First-principles data

Task: estimate the r2SCAN+U result for CrZrNbO<sub>6</sub> [P4<sub>2</sub>nm].
Answer: largest on-site spin moment (sphere-integrated) 2.44 Bohr magnetons and energy of the lowest competing magnetic order relative to the lowest altermagnetic order -0.9 meV per magnetic atom

Q: What does r2SCAN+U+rVV10 give for CdCl2-type NiI2 [R-3m]?
A: The largest on-site spin moment (sphere-integrated) is 1.52 Bohr magnetons.
Measurements on it find an ordered moment of 1.6 μB (for Ni, 4.2 K, neutron diffraction).

Q: What does r2SCAN+U+rVV10 give for Tl<sub>2</sub>BaMnBr<sub>6</sub> [P2<sub>1</sub>/c]?
A: The largest on-site spin moment (sphere-integrated) is 4.56 Bohr magnetons and the energy of the lowest competing magnetic order relative to the lowest altermagnetic order is -0.5 meV per magnetic atom.

Task: estimate the DFT (r2SCAN) result for Nb<sub>2</sub>Mn<sub>3</sub>Fe [C2].
Answer: largest on-site spin moment (sphere-integrated) 2.83 Bohr magnetons

Q: What does DFT (r2SCAN) give for ScMgTi [P4/nmm]?
A: The largest on-site spin moment (sphere-integrated) is 0.92 Bohr magnetons.

Task: estimate the r2SCAN+rVV10 result for C<sub>15</sub>H<sub>11</sub>Br<sub>2</sub>MnN<sub>3</sub> [C2/c].
Answer: largest on-site spin moment (sphere-integrated) 4.10 Bohr magnetons

Q: What does DFT (r2SCAN) give for Nb<sub>6</sub>MnRu [I4/mmm]?
A: The largest on-site spin moment (sphere-integrated) is 2.96 Bohr magnetons.

Task: estimate the r2SCAN+rVV10 result for LaMnSb<sub>2</sub> [P4/nmm].
Answer: largest on-site spin moment (sphere-integrated) 4.15 Bohr magnetons

Task: estimate the DFT (r2SCAN) result for CrMnB<sub>2</sub> [Amm2].
Answer: largest on-site spin moment (sphere-integrated) 2.35 Bohr magnetons

Q: What does r2SCAN+U give for Sr<sub>2</sub>Fe(PO<sub>4</sub>)<sub>3</sub> [C2/c]?
A: The largest on-site spin moment (sphere-integrated) is 4.04 Bohr magnetons and the energy of the lowest competing magnetic order relative to the lowest altermagnetic order is -2.8 meV per magnetic atom.

Q: What does r2SCAN+U give for Na2CoGeO4 [Pmn21]?
A: The largest on-site spin moment (sphere-integrated) is 2.49 Bohr magnetons and the energy of the lowest competing magnetic order relative to the lowest altermagnetic order is -1.4 meV per magnetic atom.
Experiment gives Na2CoGeO4 (phase not stated) an ordered moment of 3 μB (for Co, 1.2 K).

Task: estimate the r2SCAN+U result for BiCrF5 [C2/c].
Answer: largest on-site spin moment (sphere-integrated) 3.09 Bohr magnetons and energy of the lowest competing magnetic order relative to the lowest altermagnetic order -0.4 meV per magnetic atom